Simulation summary

According to PBE, SrMgS2 [R-3m] (-1% uniaxial strain along [11-20]) has a c-axis length of 19.60 angstrom, a volumetric mass density of 3.260 g cm⁻³, a mean distance to the closest neighbouring atom of 2.752 angstrom, a minimum first-shell coordination distance d_min of Mg of 2.686 angstrom, a longest center-to-vertex distance in the Mg coordination polyhedron of 2.720 angstrom and a mean ε_trans of 0.282 %.
At the PBE level, trigonal C4 Ge2 Si5 Sn1 [#156] ((10-10) in-plane biaxial strain of +3%) shows a c-axis length of 17.88 angstrom, a volumetric mass density of 4.112 g cm⁻³, a mean distance to the closest neighbouring atom of 2.014 angstrom, a minimum first-shell coordination distance d_min of Ge of 2.306 angstrom, a longest center-to-vertex distance in the Ge coordination polyhedron of 2.480 angstrom and a lattice strain Δd/d0 of the (10-10) planes of -2.023 %.
At the r2SCAN level, tetragonal Lu1 Os2 Si2 [#139] ((100) in-plane biaxial strain of -1.5%) shows a c-axis length of 9.327 angstrom, a volumetric mass density of 12.64 g cm⁻³, a mean distance to the closest neighbouring atom of 2.500 angstrom, a minimum first-shell coordination distance d_min of Si of 2.355 angstrom, a longest center-to-vertex distance in the Si coordination polyhedron of 2.383 angstrom and a lattice strain Δd/d0 of the (100) planes of 1.387 %. Experimentally, unstrained Lu1 Os2 Si2 (I4/mmm) has a = 4.12, c = 9.573 Å.
At the PBE level, tetragonal Cl6 Cr1 Mn1 Tl2 [#123] (-2% uniaxial deformation along [100]) shows a c-axis length of 10.02 angstrom, a volumetric mass density of 4.832 g cm⁻³, a mean distance to the closest neighbouring atom of 2.678 angstrom, a minimum first-shell coordination distance d_min of Tl of 3.461 angstrom, a longest center-to-vertex distance in the Tl coordination polyhedron of 3.616 angstrom and a mean ε_trans of 0.551 %.
According to LDA, rhombohedral C5 Si4 Sn1 [#160] ((10-10) in-plane biaxial strain of -1.2%) has a c-axis length of 38.52 angstrom, a volumetric mass density of 4.383 g cm⁻³, a mean distance to the closest neighbouring atom of 1.877 angstrom, a minimum first-shell coordination distance d_min of C of 1.820 angstrom, a longest center-to-vertex distance in the C coordination polyhedron of 2.030 angstrom and a lattice strain Δd/d0 of the (10-10) planes of 0.503 %.
According to PBE, corundum-type V2O3 [R-3c] (-2% uniaxial strain along [1-100]) has a c-axis length of 14.26 angstrom, a volumetric mass density of 5.092 g cm⁻³, a mean distance to the closest neighbouring atom of 1.965 angstrom, a minimum first-shell coordination distance d_min of O of 1.964 angstrom, a longest center-to-vertex distance in the O coordination polyhedron of 2.050 angstrom and a mean ε_trans of 0.618 %. As measured, unstrained V2O3 (R-3c) has a density of 4.87 g/cm³ (293 K). As measured, unstrained V2O3 (karelianite, R-3c) has a = 4.954, c = 14.008 Å.
According to PBE+D3(BJ), Zr3Se4Te2 [P-3m1] (remark: doubtful) has a c-axis length of 18.64 angstrom.
According to PBE, rhombohedral Ag5 Al1 Sc2 [#166] (-2% uniaxial deformation along [11-20]) has a c-axis length of 23.09 angstrom, a volumetric mass density of 7.426 g cm⁻³, a mean distance to the closest neighbouring atom of 2.834 angstrom, a minimum first-shell coordination distance d_min of Sc of 2.838 angstrom, a longest center-to-vertex distance in the Sc coordination polyhedron of 3.443 angstrom and a mean ε_trans of 0.922 %.
At the PBE level, IrCuAl3 [P3m1] (-3.6% biaxial strain in the (10-10) plane) shows a c-axis length of 4.895 angstrom, a volumetric mass density of 7.470 g cm⁻³, a mean distance to the closest neighbouring atom of 2.427 angstrom, a minimum first-shell coordination distance d_min of Cu of 2.404 angstrom, a longest center-to-vertex distance in the Cu coordination polyhedron of 2.900 angstrom and a lattice strain Δd/d0 of the (10-10) planes of 2.864 %.
At the PBE level, rhombohedral Al4C3 [R-3m] (+2.4% uniaxial strain along [1-100]) shows a c-axis length of 25.06 angstrom, a volumetric mass density of 2.891 g cm⁻³, a mean distance to the closest neighbouring atom of 1.976 angstrom, a minimum first-shell coordination distance d_min of C of 1.927 angstrom, a longest center-to-vertex distance in the C coordination polyhedron of 2.243 angstrom and a mean ε_trans of -0.508 %. Measurements on unstrained Al4C3 (D7_1 type, R-3m) find a = 3.33, c = 24.98 Å. Measurements on unstrained Al4C3 (R-3m) find a density of 2.99 g/cm³ (theoretical density).
According to PBE, tetragonal Al1 Bi1 Pd4 Y4 [#83] (+1.5% uniaxial deformation along [100]) has a c-axis length of 3.857 angstrom, a volumetric mass density of 7.506 g cm⁻³, a mean distance to the closest neighbouring atom of 2.853 angstrom, a minimum first-shell coordination distance d_min of Y of 2.865 angstrom, a longest center-to-vertex distance in the Y coordination polyhedron of 3.471 angstrom and a mean ε_trans of -0.535 %.
According to PBE, MgZnO2 [P3m1] (-1% biaxial strain in the (10-10) plane) has a c-axis length of 5.156 angstrom, a volumetric mass density of 4.156 g cm⁻³, a mean distance to the closest neighbouring atom of 1.989 angstrom, a minimum first-shell coordination distance d_min of Zn of 2.002 angstrom, a longest center-to-vertex distance in the Zn coordination polyhedron of 2.004 angstrom and a lattice strain Δd/d0 of the (10-10) planes of 1.002 %.
At the PBEsol level, K2HgAs [P63/mmc] (+1% biaxial strain in the (10-10) plane) shows a c-axis length of 10.62 angstrom, a volumetric mass density of 4.761 g cm⁻³, a mean distance to the closest neighbouring atom of 3.194 angstrom, a minimum first-shell coordination distance d_min of K of 3.436 angstrom, a longest center-to-vertex distance in the K coordination polyhedron of 3.565 angstrom and a lattice strain Δd/d0 of the (10-10) planes of -0.956 %.
At the PBEsol level, tetragonal Na1 P1 Pd1 Se4 [#140] ((100) in-plane biaxial strain of -1.5%) shows a c-axis length of 12.80 angstrom, a volumetric mass density of 4.444 g cm⁻³, a mean distance to the closest neighbouring atom of 2.380 angstrom, a minimum first-shell coordination distance d_min of Pd of 2.434 angstrom, a longest center-to-vertex distance in the Pd coordination polyhedron of 2.434 angstrom and a lattice strain Δd/d0 of the (100) planes of 1.506 %.
According to r2SCAN, hexagonal Pb3 Y5 [#193] ((10-10) in-plane biaxial strain of +2%) has a c-axis length of 6.794 angstrom, a volumetric mass density of 7.307 g cm⁻³, a mean distance to the closest neighbouring atom of 3.144 angstrom, a minimum first-shell coordination distance d_min of Y of 3.088 angstrom, a longest center-to-vertex distance in the Y coordination polyhedron of 4.035 angstrom and a lattice strain Δd/d0 of the (10-10) planes of -0.983 %.
According to LDA, tetragonal Fe1 Ga2 Ge2 Mo1 [#115] (-1.6% uniaxial deformation along [100]) has a c-axis length of 5.784 angstrom, a volumetric mass density of 7.992 g cm⁻³, a mean distance to the closest neighbouring atom of 2.486 angstrom, a minimum first-shell coordination distance d_min of Fe of 2.527 angstrom, a longest center-to-vertex distance in the Fe coordination polyhedron of 2.800 angstrom and a mean ε_trans of 0.617 %.